compound, symmetry, case, theory, remark, result, experiment
Ti5Rh4Co, P4/mmm, -, PET-OMat-S (machine-learned potential), -, mean atomic volume 14.6 Å3/atom, -
RuGe₂, C2/m, -, PET-OMat-S (machine-learned potential), -, mean atomic volume 15.9 Å3/atom, -
Zr₂TiS₃Se₃, R3, uniaxially strained by +0.5% along [112̄0], r2SCAN+D3(BJ), -, mean atomic volume 23.0 Å3/atom, -
Cu₅Al₃, P3m1, -, r²SCAN, -, K0 128 GPa, -
CeIrGe₃, I4mm, -, MS1, -, N(E) within ~0.2 eV of EF 0.388 states/eV per atom; spin polarization ratio near the Fermi energy 25.67 %; maximum local spin moment 0.858 μ_B, "ordered moment = 0.62 μB (for Ce, 1.5 K, powder neutron diffraction)"
niobium pentoxide (Nb₂O₅), Pmma, -, GGA-PBEsol, -, ΔHf -2.71 eV/atom, "Nb2O5 (high-temperature form, P2/m): formation enthalpy = -454 kcal/mol (298 K)"
Cs5AuCl4, C2/m, -, r2SCAN-L, doubtful, electron band mass 1.13 m_e, -
NpCuTe₂, P2₁/c, -, DFT-LDA, -, net magnetic moment μ 1.00 Bohr magnetons per atom, -
Ba₂IrO₄, I4/mmm, "(001) biaxial strain, ε = +1%", rev-vdW-DF2, -, computed bandgap energy 0.00 eV, "Ba2IrO4 (I4/mmm): band gap = 0.11 eV (film, 295 K, optical absorption edge)"
C₆H₄ClN₃, P1̄, under 0.5 GPa, r2SCAN+D3(BJ), -, computed bandgap energy 2.98 eV, -
Mn₂Fe₂Co₃, Cm, -, MEAM (force field), -, modulus of rigidity (Hill average) 61.45 GPa; Hill-averaged Young's modulus 164.8 GPa; VRH Poisson's ratio 0.341; isotropic aggregate VP 5.589 km s⁻¹; isotropic aggregate VS 2.743 km s⁻¹; Debye temperature derived from elastic moduli 405.5 K, -
ScTaN2O, Fmmm, -, mBEEF, doubtful: it includes the strain energy of another functional's geometry, ΔHf -1.80 eV/atom, -
Ni₃Sb₂, Ibam, fixed Pd₃Sb₂ cell, HSE, -, N(E) within ~0.2 eV of EF 0.396 states/eV per atom, -
MgSc2Ni, P4/mmm, -, HSEsol, -, computed bandgap energy 0.00 eV, -
CuPN2, I-42d, -0.8% biaxial strain in the (100) plane, GGA-PBEsol, -, total energy per atom referenced to zero strain 1.472 meV/atom; mean in-plane stress (negative in compression) -2.571 GPa, -
C6H4BrNO, P21/c, -, SCAN0, -, computed bandgap energy 5.14 eV, -
Hf₂Zr₂S₅Se₃, Pm, -, GLLB-SC, -, hole eff. mass (directional harmonic avg.) 0.340 m_e, -
Sr₂Sc₂O₅, P4/mmm, "uniaxial ε_[100] = -3%, ε⊥ = 0", DFT-LDA, -, electron band mass 0.74 m_e, -
AlTe3, Cmcm, -, rev-vdW-DF2, -, ΔHf -0.03 eV/atom, -
BaBiN₃, Pm3̄m, fixed BaBiO₃ cell, PBEsol+SOC, -, N(E) within ~0.2 eV of EF 1.102 states/eV per atom, -
Hf₆Ga₂C, P4/mmm, -, GGA-PBEsol, -, mean atomic volume 18.1 Å3/atom, -
RbAgSiCl₆, P312, -, DD-r2SCANH, -, computed minimum vertical band gap 6.258 eV; median of the optical transition energies 13.33 eV, -
InCrBF₆, P1, parallel spins, GGA-PBEsol, -, mean atomic volume 16.3 Å3/atom, -
Pb₇SiC₄, P3m1, -, GGA-PBEsol, without LO-TO splitting, highest-frequency Γ mode without LO–TO splitting 1473 cm-1, -
Hf₄AuIn₃, I4/mmm, -, PET-OMat-S (machine-learned potential), -, modulus of rigidity (Hill average) 41.04 GPa; Hill-averaged Young's modulus 108.9 GPa; elastic stiffness c11 139.2 GPa; elastic stiffness c12 89.03 GPa; elastic stiffness c13 83.55 GPa; elastic stiffness c33 151.1 GPa, -
Ge₃S₄Se₂, -, 2D sheet, r²SCAN, doubtful: the gap is so narrow that the bands may be inverted, hole eff. mass (directional harmonic avg.) 0.326 m_e, -
HfSnSe₂Te₂, P3m1, fixed HfTiSe₂Te₂ cell, rev-vdW-DF2, -, computed bandgap energy 0.00 eV, -
Y₂Ni₃ZnGe₄, P4̄m2, under 16 GPa, DFT-LDA, -, N(E) within ~0.2 eV of EF 0.324 states/eV per atom, -
RbRuO₃, R3̄m, -, PBEsol+DMFT, -, computed bandgap energy 0.00 eV, -
GeBiSbSe₄, -, 2D sheet, GGA-PBEsol, -, electron band mass 0.12 m_e, -
Ba₆SnO₈, Fm3̄m, -, r²SCAN, -, mean atomic volume 20.9 Å3/atom, -
Li₂RhGa, F4̄3m, "(001) biaxial strain, ε = -2.4%", GGA-PBEsol, -, mass density 5.983 g/cm^3; nearest-neighbor distance averaged over all atoms 2.564 Å; shortest Li nearest-neighbour distance 2.564 Å; longest Li–X distance (X = first-shell neighbor) 2.564 Å; (001) out-of-plane strain 3.458 %, -